Rh3Te4 in P6_3/mmc, hexagonal / vdW-DF-cx / density 8.99 g/cm3 / E_compound − E_competing phases 44 meV atom⁻¹ / electronic DOS g(EF) 0.56 per eV per atom
columbite-type calcium metaniobate / r2SCAN / V/N 12.6 Å3/atom; vs expt.: volume 12.41 Å³/atom (diffraction)
half-Heusler LiAuSb / phonons alone in r2SCAN, at 300 K / mean free path of conduction electrons at 300 K with the r2SCAN meta-GGA 9.7 nm
GeSi7C8 in P-3m1 / r2SCAN / calculated E_gap 0.97 eV